DFT results

Crystal; Space group; Functional; Remark; Result; experiment
monoclinic AlGa2InPSb3; #8; PET-OMat-S (machine-learned potential); -; atomic volume 29.1 Å3/atom; -
CaAuO2; C2/m; DFT-r2SCAN; -; theoretical direct gap Eg,dir 1.707 eV; -
orthorhombic Ba2CdGe4Mg3; #21; DFT-r2SCAN; -; "longitudinal wave velocity of the polycrystalline aggregate 4.443 km s⁻¹; transverse elastic wave velocity in the polycrystal 2.734 km s⁻¹; θD^el 308.2 K"; -
Zr3Sn; P63/mmc; DFT-PBEsol; -; atomic volume 21.5 Å3/atom; Zr3Sn (Pm-3n): volume = 22.31 Å³/atom (diffraction)
cubic AuSn; #221; DFT-PBEsol; -; formation energy from the elements -0.06 eV atom⁻¹; AuSn (P63/mmc): formation enthalpy = -30.8 kJ/mol (solution calorimetry)
tetragonal FeIn; #123; DFT-r2SCAN; doubtful: it relaxed to a cell whose proportions differ from the given one's by over 8%; "density of electronic states g(E) within roughly 0.2 eV on either side of the Fermi level 0.639 states/eV per atom; avg. Fermi velocity vF 4.143 10⁵ m/s; spin polarization around the Fermi energy -61.86 %; maximum site-projected spin moment 2.683 Bohr magnetons"; -
trigonal AsLaO6Pt; #149; DFT-r2SCAN; -; static dielectric constant ε0 13.9; -
cubic Co3Pt; #221; DFT-r2SCAN; -; "density of electronic states g(E) within roughly 0.2 eV on either side of the Fermi level 0.681 states/eV per atom; avg. Fermi velocity vF 4.158 10⁵ m/s; spin polarization around the Fermi energy -73.69 %; maximum site-projected spin moment 2.080 Bohr magnetons"; -